Calculated properties

[SevenNet-l3i5 (machine-learned potential)] GaSi₅ (P-6m2): volume = 15 Å³ per atom
[rVV10] Ge₂STe₃ (Cm): volume = 33 Å³ per atom
[optB88-vdW] TaNO (I4₁md), ε_biax = -1.5% in the (001) plane: volume = 13 Å³ per atom [experimental value: unstrained TaNO (P21/c): volume = 10.76 Å³/atom (diffraction)]
[PET-OMat-S (machine-learned potential)] InTa (P2₁3): volume = 20 Å³ per atom
[HSE06] RuInAgH₆ (P312): volume = 10 Å³ per atom
[HSE12] Rh₆Lu₂YCa₃ (Cmmm): volume = 19 Å³ per atom
[optB88-vdW] CuLiS (Cmcm): volume = 15 Å³ per atom
[r2SCAN] magnesium boron nitride (P4/mmm): volume = 11 Å³ per atom [experimental value: Mg3BN3 (P63/mmc): volume = 12.46 Å³/atom (diffraction)]